First-principles data

Q: What does SCAN give for α-uranium disilicide?
A: The lattice constant a is 3.890 Å and the lattice constant c is 13.995 Å.
Experiment gives USi2 (I41/amd) a = 3.98 Å (X-ray diffraction).

Task: estimate the PBE0 result for ErPdBi (No. 216).
Answer: lattice constant a 6.627 Å
In the lab, it shows a = 6.595 Å (300 K, powder X-ray diffraction).

Q: What does r²SCAN+rVV10 give for ilmenite FeTiO3 (R-3)?
A: The lattice constant a is 5.074 Å and the lattice constant c is 13.700 Å.
In the lab, it shows a = 5.087, c = 14.092 Å (ilmenite, powder, hexagonal setting).

Q: What does B3LYP give for 1T-titanium diselenide (remark: it relaxed far from the starting structure)?
A: The lattice constant a is 3.628 Å and the lattice constant c is 8.991 Å.
As measured, it has a = 3.535 Å (CdI2 type).

Task: estimate the rVV10 result for ZnB12O14(OH)10 (P21/c).
Answer: lattice constant a 11.570 Å, lattice constant b 8.592 Å, lattice constant c 8.740 Å and cell angle β 102.45 degrees

Task: estimate the rVV10 result for D019 lanthanum trialuminide.
Answer: lattice constant a 6.725 Å and lattice constant c 4.598 Å
As measured, LaAl3 (P63/mmc) has a = 6.662, c = 4.609 Å (powder, X-ray diffraction).

Task: estimate the LDA result for cubic perovskite CsCaCl3 (Pm-3m).
Answer: lattice constant a 5.247 Å
Experimentally, it has a = 5.396 Å (perovskite).

Q: What does r²SCAN+rVV10 give for Bi12SiO20 (I23)?
A: The lattice constant a is 10.070 Å.
As measured, Bi12SiO20 (I23) has a = 10.1 Å (cubic, single crystal).

Task: estimate the optB88-vdW result for lead germanate (Pb₅Ge₃O₁₁) (No. 143).
Answer: lattice constant a 10.308 Å and lattice constant c 10.783 Å
As measured, it has a = 10.229, c = 10.663 Å (298 K, diffraction).

Task: estimate the HSE06 result for GdPt₂ (No. 227).
Answer: lattice constant a 7.674 Å
As measured, it has a = 7.577 Å (C15 Cu2Mg type).

Task: estimate the vdW-DF3-opt2 result for K₃Ta₂AsSe₁₁ (No. 9).
Answer: lattice constant a 14.833 Å, lattice constant b 12.841 Å, lattice constant c 9.857 Å and cell angle β 100.07 degrees

Q: What does r²SCAN+rVV10 give for BiCdO₂Cl (No. 11)?
A: The lattice constant a is 6.035 Å, the lattice constant b is 4.132 Å, the lattice constant c is 7.586 Å and the cell angle β is 101.66 degrees.
Experiment gives it a = 7.588, b = 4.14, c = 6.059 Å (293 K, powder X-ray diffraction, on the paper's own axes).

Task: estimate the revTPSS result for Rb2CuCl4 (Cmce).
Answer: lattice constant a 15.791 Å, lattice constant b 7.176 Å and lattice constant c 7.175 Å
Experiment gives Rb2CuCl4 (Cmce) a = 15.534, b = 7.197, c = 7.187 Å (diffraction, on the paper's own axes).

Q: What does r²SCAN give for cubic perovskite cesium lead chloride?
A: The lattice constant a is 5.680 Å.
In the lab, it shows a = 5.605 Å (perovskite, high-temperature form, above 47 C).

Task: estimate the PBEsol result for Sr2CuO2Cl2 (I4/mmm).
Answer: lattice constant a 3.924 Å and lattice constant c 15.593 Å
As measured, it has a = 3.97 Å.

Q: What does AM05 give for Cs₂ZnGe₃S₈ (No. 14)?
A: The lattice constant a is 7.297 Å, the lattice constant b is 16.983 Å, the lattice constant c is 15.713 Å and the cell angle β is 119.64 degrees.